Computed values

Compound	Symmetry	measured	Theory	Remark	Result
TaAl₅	P6₃22	-	r2SCAN meta-GGA	metallic, and in good metals electrons carry most of the heat	bulk modulus divided by modulus of rigidity 1.68; P-wave velocity VP 6.33 km/s; transverse elastic wave velocity vt 3.65 km/s; average elastic wave velocity vm 4.05 km/s; θD 479 K; κ_min 1.2 W/m-K
C₆H₁₃Cl₂CoN₅O₄	P1̄	volume 10.00 Å³/atom (298 K, diffraction)	r²SCAN+rVV10	-	atomic volume 9.5 Å³/atom
SrPb₂MnBr₈	P2/m	-	r²SCAN+U+rVV10	-	number of electrons in occupied 6s states per Pb atom 2.0; centroid of the occupied Pb 6s PDOS (E_VBM = 0) -6.52 eV; number of electrons in occupied 6p states per Pb atom 1.3; number of electrons in occupied 3d states per Mn atom 5.2; centroid of the occupied Mn 3d PDOS (E_VBM = 0) -3.33 eV; number of electrons in occupied 4p states per Br atom 5.6
stannic sulfide	R3̄m	SnS2 (P-3m1): density 4.5 g/cm³ (288 to 298 K)	r²SCAN+rVV10	elastically unstable	ρ 3.93 g/cm^3
CoRh₄Zn₂Ge	P4/mmm	-	r2SCAN meta-GGA	-	NN Rh–Ge separation 2.57 Å; NN Rh–Zn separation 2.57 Å; NN Co–Rh separation 2.59 Å
K₆TiF₁₂	R3̄	-	r2SCAN meta-GGA	-	number of electrons in occupied 3p states per K atom 6.0; K 3p-band center vs. EF (occupied states) -10.51 eV; number of electrons in occupied 3d states per Ti atom 1.7; Ti 3d-band center vs. EF (occupied states) -4.38 eV; number of electrons in occupied 2p states per F atom 5.6; F 2p-band center vs. EF (occupied states) -2.48 eV
Cs₂RbCmF₆	Fm3̄m	-	r2SCAN meta-GGA	-	effective density of states in the valence band at 300 K 5.1e+21 per cm³; E(VB) − E(VB−1) in the spin channel of the valence-band maximum 0.00 eV; splitting between the highest spin-up and highest spin-down valence states 2.75 eV
indium(II) sulfide	R3̄m	-	r²SCAN+rVV10	-	pressure coefficient of the band gap dE_g/dP -6.0 meV/GPa; computed volume deformation potential of the band gap aV 0.17 eV; computed change in the smallest direct energy gap per unit volumetric strain 0.17 eV; bulk modulus 29.1 GPa
ScCoGa5	P4/mmm	-	r2SCAN meta-GGA	-	atomic volume 15.8 Å³/atom
Co₂Ni₂Cu	P3̄m1	-	r2SCAN meta-GGA	-	shear modulus 95.4 GPa; Young modulus 248 GPa; Poisson's coefficient ν 0.30; ρ 9.23 g/cm^3; bulk modulus 207 GPa; universal anisotropy index (5G_V/GR + KV/KR − 6) 0.70
K₂TaSbO₆	Fm3̄m	-	r²SCAN with spin–orbit coupling	-	r2SCAN gap with SOC 3.35 eV
YScMg6	P4/mmm	-	r2SCAN meta-GGA	-	hyperbolic bandwidth 0.00 eV; interband ε2 averaged over 800–2500 nm 31